According to HSE06, trigonal molybdenum chromium titanium nitride Mo₂CrTiN₄ [P3̄m1] has a lowest optical phonon at the zone centre (negative if imaginary) of 138.1 cm⁻¹.
According to r2SCAN, vacancy-ordered double perovskite PtRb₂Cl₆ ((001) plane strained biaxially by +1%, remaining dimensions unchanged) has a lowest optical phonon at the zone centre (negative if imaginary) of 45.88 cm⁻¹, a mean electronic relative permittivity of 3.049, a long-wavelength refractive index (mean over directions) of 1.746 and a birefringence (extraordinary less ordinary index) of 0.001. When unstrained PtRb2Cl6 (Fm-3m) is measured, the refractive index is 1.817 (powder, at 589 nm, grain immersion in white light).
At the PBEsol+D3(BJ) level, trigonal ordered Cd₀.₅Zn₀.₅Se [P3m1] (-3.6% isotropic strain within the (0001) plane) shows a lowest optical phonon at the zone centre (negative if imaginary) of 32.14 cm⁻¹.
At the PET-OMAD-S (machine-learned potential) level, orthorhombic Cu₂In₃Sn intermetallic [Cmmm] shows a lowest optical phonon at the zone centre (negative if imaginary) of -46.87 cm⁻¹.